tetragonal ScGe2NbO8 (I-4, no. 82), -1% uniaxial deformation along [001]; PBE; computed minimum direct band gap: 2.905 eV
NbMo2ReS8, sheet, +1% biaxial strain in its plane; RPBE; CBM depth below vacuum: 4.42 eV
hexagonal SiGe (P-6m2, no. 187); PET-MAD-S 1.6 (machine-learned potential); bulk modulus: 77 GPa
β-SnF2 (P2_12_12_1, no. 19); PBE0@PBE; computed minimum direct band gap: 5.545 eV
LiSbTe2 (P-3m1), -3% uniaxial strain along [0001], other dimensions held; r2SCAN; E_strained − E_unstrained: 3.881 meV/atom; tension-positive uniaxial stress: -1.607 GPa
trigonal GaInPAs (P3m1, no. 156), +1% isotropic strain within the (0001) plane; PBE; ε⊥ (normal to the (0001) plane): -0.409 %
cubic Al4CdMgO8 (F-43m, no. 216); PBEsol; GH: 81.07 GPa; VRH Young's modulus: 212.9 GPa; elastic stiffness coefficient c11: 253.7 GPa; elastic stiffness coefficient c12: 157.9 GPa; elastic stiffness coefficient c44: 115.3 GPa
AlInN2 (Cmmm), on the lattice of ScInN2; PBE; computed band gap: 0.76 eV; vs lab value: Al0.5In0.5N (alloy, wurtzite, P63mc): optical gap = 2.56 eV (film, sputtered on sapphire, degenerate n-type 10^20-10^21 cm-3, Burstein-Moss shifted)
trigonal MgPbSSe (P3m1, no. 156); PBEsol; average electron effective mass: 0.72 mₑ
hexagonal Al2GaInN4 (P-6m2, no. 187), external pressure of 4 GPa; PBE+D3(BJ)-ATM; mean atomic volume: 11.4 Å³ per atom
monoclinic Sn3Si2 (Cm, no. 8); LAK (remark: doubtful); average electron effective mass: 0.16 mₑ
trigonal Ga2NP (P3m1, no. 156); PBEsol; density: 4.944 g cm⁻³; average nearest-neighbor distance: 2.075 Å; unit-cell parameter a: 3.508 Å; cell parameter along the c axis: 17.43 Å; P-site bond length averaged over the 4 nearest neighbours: 2.274 Å
tetragonal Pd2BaPAs (P4mm, no. 99); SevenNet-l3i5 (machine-learned potential); softest optical mode frequency at q = 0 (negative if unstable): 66.04 cm-1
Zr2Se3S (Cm), -0.5% biaxial strain in the (100) plane; HSE06@PBE; computed minimum direct band gap: 0.847 eV
tetragonal MoB, -2.4% isotropic strain within the (001) plane; PET-OMAD-S (machine-learned potential); mean atomic volume: 9.9 Å³ per atom; vs lab value: unstrained MoB (I41/amd): volume = 10.23 Å³/atom (diffraction)
LiH (Fm-3m); PBE; mean atomic volume: 8.1 Å³ per atom; vs lab value: volume = 8.16 Å³/atom (diffraction)
orthorhombic MoW (Cmmm, no. 65), +1.5% uniaxial deformation along [001]; EAM (force field); E_strained − E_unstrained: 4.013 meV/atom; tension-positive uniaxial stress: 5.425 GPa
tetragonal InSc3BN5 (I4mm, no. 107); PET-OMAD-S (machine-learned potential) (remark: without LO-TO splitting); ω_max(Γ): 1098 cm-1
orthorhombic Mo2W3 (Fmmm, no. 69), +1% isotropic strain within the (001) plane; EAM (force field); mean atomic volume: 16.0 Å³ per atom
trigonal PbSi3Ge4 (P3m1, no. 156); PET-OMat-S (machine-learned potential); formation energy: 0.15 eV/atom
cubic VGe3 (Pm-3n, no. 223); PBEsol; DOS within ~0.2 eV of EF: 0.547 states/eV per atom; maximum site-projected spin moment: 1.305 μ_B
tetragonal SnPb3Se4 (P4/mmm, no. 123); PBE; bulk modulus: 46 GPa
h-BN (P63/mmc), -1.5% biaxial strain in the (0001) plane; rev-vdW-DF2 (remark: doubtful); mh* (harmonic average over directions): 0.916 mₑ
cubic CaF2 (Fm-3m, no. 225), +1% [001] uniaxial strain, lateral dimensions fixed; PBE; computed minimum direct band gap: 7.273 eV; vs lab value: unstrained CaF2 (Fm-3m): smallest direct gap = 12.1 eV (far-UV reflectance)